BaMg2P2 (P-3m1) | PET-OMAD-S (machine-learned potential) | volume 24.6 Å³ per atom
AlCu (Pmma) | DFT-r2SCAN | volume 13.0 Å³ per atom [experimental value: AlCu (C2/m): volume = 14.03 Å³/atom (diffraction)]
half-Heusler ScPtSb | DFT-PBEsol | volume 21.0 Å³ per atom
Zn2STe (R3m), -0.5% uniaxial strain along [0001] | DFT-PBEsol | volume 23.4 Å³ per atom